Calculated properties

crystal	symmetry	case	experiment	method	remark	electron affinity [eV]
InGaAsSb	P3m1	(11-20) surface, 4.4 Å film	-	PBE	-	3.7
CsICl2	R-3m	(11-20) surface, 9.0 Å film	-	LDA	-	3.9
sinoite (disilicon dinitride oxide)	-	(010) surface, film thickness 11.1 Å	-	PBE0@PBE	-	2.7
ordered W0.5Mo0.5S2	Cm	free-standing 2D crystal, 2 layers thick	-	PBE+D3(BJ)	doubtful	4.0
α-cristobalite SiO2	P41212	(001) surface, 8.9 Å film	SiO2 (amorphous): electron affinity = 0.9 eV (300 K, approximate)	PBE	-	4.5
ordered Hg0.5Zn0.5Te(11-20)	R3m	film thickness 4.4 Å	-	WC	-	3.5
rutile cobalt(II) fluoride(100)	-	film thickness 6.9 Å	-	PBEsol	-	5.7
InGaSSe	P3m1	sheet, 4 layers	-	PBE+D3	doubtful	5.5
ordered Ba0.5Sr0.5O(110)	P4/mmm	film thickness 8.2 Å	-	HSE06@PBE	-	1.1
Cd2MnS3 (cadmium manganese sulfide)	Imm2	(010) surface, film thickness 6.0 Å	-	PBE	-	4.0
Sr2TiSnO6 (strontium titanium tin oxide)	I4/m	(100) surface, film thickness 8.4 Å	-	PBEsol	-	3.8
chalcopyrite silver gallium sulfide(110)	I-42d	film thickness 7.9 Å	-	PBE	-	4.1
K2Au2GeSe4	-	(010) slab, with a thickness of about 10 Å, orientation given in the ordered crystal's own axes	-	PBE	-	3.6
gallium phosphide(110)	-	film thickness 11.7 Å	electron affinity = 3.74 eV ((110) face, photoemission ionisation energy less the band gap)	HSE06@PBE	-	3.9
3R-tungsten disulfide	-	free-standing 2D crystal, 2 layers thick	-	HSE06@PBE	doubtful	3.5
gallium(II) sulfide	R-3m	free-standing 2D crystal, 1 ML	-	PBE+D3(BJ)	-	3.7
KLaTiO4 (potassium lanthanum titanium oxide)	P4/nmm	(100) surface, film thickness 9.5 Å	-	LDA	-	2.3
rock salt rubidium hydride(110)	Fm-3m	film thickness 12.6 Å	-	PBE	-	0.9
SnO	Pmn21	sheet, 4 layers	SnO (P4/nmm): electron affinity = 3.8 eV (printed film about 4 nm thick, UPS)	r²SCAN+rVV10	-	3.4
wurtzite magnesium telluride(10-10)	P63mc	film thickness 7.9 Å	-	PBE	-	3.2
corundum-type gallium oxide(0001)	-	film thickness 6.7 Å	Ga2O3 (C2/m): electron affinity = 4 eV (approximate)	r²SCAN+rVV10	-	3.6
wurtzite cadmium sulfide(10-10)	P63mc	film thickness 10.7 Å	CdS (P63mc): electron affinity = 4.5 eV (n-type)	PBE	-	4.4
Hg2AsI(11-20)	R3m	film thickness 6.7 Å	-	LDA	-	4.2
2H epsilon-gallium selenide	-	free-standing 2D crystal, 2 layers thick	GaSe (phase not stated): electron affinity = 3.35 eV	HSE06@PBE	-	3.7